Simulation summary

Q: What does r²SCAN give for hexagonal Hf6FeGa2 [P-62m]?
A: The density is 12.19 g/cm³, the energy above competing phases is 33 meV/atom, the cohesive energy is 5.71 eV/atom and the states at Fermi level is 1.00 per eV per atom.

Task: estimate the r²SCAN result for triclinic Pb8Ge7VF48 [P-1].
Answer: energy of formation -2.7 eV per atom

Task: estimate the r²SCAN result for V_Mg^{0} in tetragonal Mg2Ag6Al [P42/mnm] (under magnesium-rich conditions).
Answer: defect formation energy 1.2 eV

Q: What does r²SCAN give for tetragonal Y11Ge10 [I4/mmm]?
A: The bulk modulus is 78 GPa.

Q: What does a learned potential (on structures that it relaxed and DFT didn't) give for monoclinic ZnNiSi2O6 [C2/c] (ion: Cu, by: interstitial, directions: 1)?
A: The migration barrier for interstitial Cu along the easiest path, by a learned potential is 0.496 eV.

Task: estimate the r²SCAN+rVV10 result for orthorhombic PrUTe6 [Amm2] (remark: 4f moments left out).
Answer: net moment 0.0 μB per atom

Task: estimate the HSE result for monoclinic Ca6Ge2O [P21/c].
Answer: calculated band gap 0.8 eV

Q: What does r²SCAN give for trigonal Ti6N [P-31m]?
A: The shear modulus is 78 GPa and the Young's modulus is 196 GPa.

Task: estimate the r²SCAN result for triclinic Cd15TaO8Te8 [P1].
Answer: volume 24 Å³ per atom

Q: What does r²SCAN+rVV10 give for monoclinic Bi7TiSb24S48 [Cm]?
A: The volume is 25 Å³ per atom.

Task: estimate the r²SCAN result for a (120)-oriented orthorhombic Dy2Au3Ga5 surface [Ibam].
Answer: work function 4.1 eV

Q: What does HSE give for orthorhombic CsTeF5 [Pnma]?
A: The calculated least direct gap is 6.36 eV and the calculated band gap with spin-orbit coupling is 6.28 eV.

Task: estimate the HSE result for cubic Ba2InTaO6 [Fm-3m].
Answer: calculated band gap 5.9 eV

Task: estimate the r²SCAN result for monoclinic Sc2Hf3N5 [C2/m].
Answer: density 10.07 g/cm³, energy above competing phases -1 meV/atom, cohesive energy 7.18 eV/atom and states at Fermi level 0.23 per eV per atom

Task: estimate the an optimally tuned hybrid (PBE-based) result for Li2Ba4Cd3As6 [Cmcm].
Answer: tuned share of exact exchange at short range 27.8 % and spread of the Wannier function that it's tuned on 4.06 Å²

Q: What does r²SCAN give for trigonal AgSbTeO6 [P-31c]?
A: The energy of formation is -1.1 eV per atom.

Q: What does r²SCAN give for A15 V3Au?
A: The volume is 15 Å³ per atom.
In the lab, V3Au (Pm-3m) shows a volume of 15.57 Å³/atom (diffraction).

Task: estimate the r²SCAN result for a (10-14)-oriented rhombohedral Y4HfN4 surface [R-3m].
Answer: surface energy 1.5 J/m²

Task: estimate the r²SCAN result for orthorhombic Ni2Si [Pnma].
Answer: spin polarisation of the current, negative for the minority spin 0.00 %, lowest plasma frequency of any direction 4.16 eV, highest plasma frequency of any direction 4.50 eV, resistivity times mean free path 11.6 10⁻¹⁶ Ω m², resistivity times mean free path, along the best axis 10.5 10⁻¹⁶ Ω m² and resistivity times mean free path, along the worst axis 12.9 10⁻¹⁶ Ω m²

Task: estimate the r²SCAN result for a (21-34)-oriented rhombohedral ordered GeTe0.5Se0.5 surface [R-3m].
Answer: surface energy 0.2 J/m²

Task: estimate the a search for surface states (r²SCAN) result for γ-Ca2SiO4 [Pnma].
Answer: calculated semilocal surface band gap 3.64 eV

Q: What does r²SCAN+rVV10 give for tetragonal Mg5Rh3 [I4/mmm]?
A: The density is 5.67 g/cm³, the energy above competing phases is 22 meV/atom, the cohesive energy is 3.71 eV/atom and the states at Fermi level is 0.28 per eV per atom.

Task: estimate the r²SCAN+U result for a (131)-oriented orthorhombic Ni3(AsO4)2 surface.
Answer: surface energy 1.2 J/m²

Task: estimate the r²SCAN result for cubic LaCu2In [Fm-3m].
Answer: adsorption energy of S by r2SCAN -3.712 eV